Simulation summary

formula  symmetry  system  method  remark  result  observed
Cu8SbAs3  Amm2  +1% biaxial strain in the (010) plane, other dimensions held  PBE  -  density of states within about 0.4 eV of the Fermi level 0.339 states/eV per atom; energy relative to the unstrained cell 2.034 meV/atom; mean in-plane stress, positive in tension 2.264 GPa  -
VMnNP  Cc  +0.8% biaxial strain parallel to (001)  r2SCAN  doubtful: the average over energy may be far from the value at the Fermi level itself, and can even change the other way  density of states within about 0.4 eV of the Fermi level 0.729 states/eV per atom  -
Cr₂NiO₄  Fd3̄m  -  r2SCAN  -  density of states within about 0.4 eV of the Fermi level 0.480 states/eV per atom; spin polarisation near the Fermi level 100 %; largest spin moment on one atom 2.840 μB  Cr2NiO4 (Fddd): ordered moment 1.83 μB (for Ni, 2 K, neutron powder diffraction)
Al₁₂CuAgIr₂  P3m1  10 GPa  WC  -  density of states within about 0.4 eV of the Fermi level 0.340 states/eV per atom  -
Pt₂S₂SeTe  P3m1  -  PBE  -  density of states within about 0.4 eV of the Fermi level 0.555 states/eV per atom  -
Ta3Pb3C4Ge2  P3m1  -  rev-vdW-DF2  doubtful  density of states within about 0.4 eV of the Fermi level 0.537 states/eV per atom  -
V7WCN5  Amm2  +1.8% shear strain between [100] and [010]  PBE  -  density of states within about 0.4 eV of the Fermi level 0.571 states/eV per atom; energy relative to the unstrained cell 2.033 meV/atom; shear stress 3.619 GPa  -
CoCuIr4O8  F-43m  -  PBEsol  doubtful  density of states within about 0.4 eV of the Fermi level 0.487 states/eV per atom; spin polarisation near the Fermi level -30.69 %  -
C14 Zn₂Ti  P6₃/mmc  -1.5% biaxial strain parallel to (0001)  optB86b-vdW  -  density of states within about 0.4 eV of the Fermi level 1.097 states/eV per atom  -
CoMoSi  Amm2  -  PBEsol  -  density of states within about 0.4 eV of the Fermi level 0.675 states/eV per atom  -
m-Ni₄B₃  -  (001)-plane biaxial strain: +2%, cell clamped out of plane  PBE  -  density of states within about 0.4 eV of the Fermi level 0.435 states/eV per atom; energy relative to the unstrained cell 11.63 meV/atom; mean in-plane stress, positive in tension 10.04 GPa  -
MnRu3  P4/mmm  on the lattice of MnNi3  PBE  -  density of states within about 0.4 eV of the Fermi level 0.975 states/eV per atom; largest spin moment on one atom 1.104 μB  -
SnPd4Te5Se5  P3m1  -2.25% uniaxial strain along [1-100], other dimensions held  LDA  -  density of states within about 0.4 eV of the Fermi level 0.484 states/eV per atom  -
Bi  P4/nmm  -  WC  -  density of states within about 0.4 eV of the Fermi level 0.572 states/eV per atom  -
Hf2Ti5IrSi8  Pm  -  PBEsol  -  density of states within about 0.4 eV of the Fermi level 0.478 states/eV per atom  -
I  -  nanosheet  PBEsol  -  density of states within about 0.4 eV of the Fermi level 0.561 states/eV per atom  -
MoTiN₂  P6̄  (0001)-plane biaxial strain: +4.5%, cell clamped out of plane  PBEsol  -  density of states within about 0.4 eV of the Fermi level 0.211 states/eV per atom; energy relative to the unstrained cell 83.98 meV/atom; mean in-plane stress, positive in tension 26.85 GPa  -
AlNb₃C₂  P6₃/mmc  -2% biaxial strain parallel to (0001)  PBEsol  -  density of states within about 0.4 eV of the Fermi level 0.236 states/eV per atom; energy relative to the unstrained cell 14.86 meV/atom; mean in-plane stress, positive in tension -9.213 GPa  -
delta-MoN  P63mc  -1% uniaxial strain along [0001]  PBE  -  density of states within about 0.4 eV of the Fermi level 0.399 states/eV per atom; uniaxial stress, positive in tension -5.874 GPa  -
TaNb5N6  R32  at 3 GPa  PBE  -  density of states within about 0.4 eV of the Fermi level 0.116 states/eV per atom  -
Ni₁₂Lu₂P₇  P6̄  +4.5% biaxial strain parallel to (0001)  r2SCAN  -  density of states within about 0.4 eV of the Fermi level 0.541 states/eV per atom  -
TaMo₂NbS₈  P6̄m2  4 GPa  LDA  doubtful  density of states within about 0.4 eV of the Fermi level 0.344 states/eV per atom  -
Ge11C  P3m1  -  PBE  -  density of states within about 0.4 eV of the Fermi level 0.121 states/eV per atom; shear modulus (Hill average) 43.99 GPa; Young's modulus (Hill average) 107.9 GPa; elastic constant C11 124.5 GPa; elastic constant C12 44.21 GPa; elastic constant C13 22.64 GPa  -
Al₂Ru₆Nb₃Ti  P3̄m1  -  LAK  doubtful  density of states within about 0.4 eV of the Fermi level 0.236 states/eV per atom  -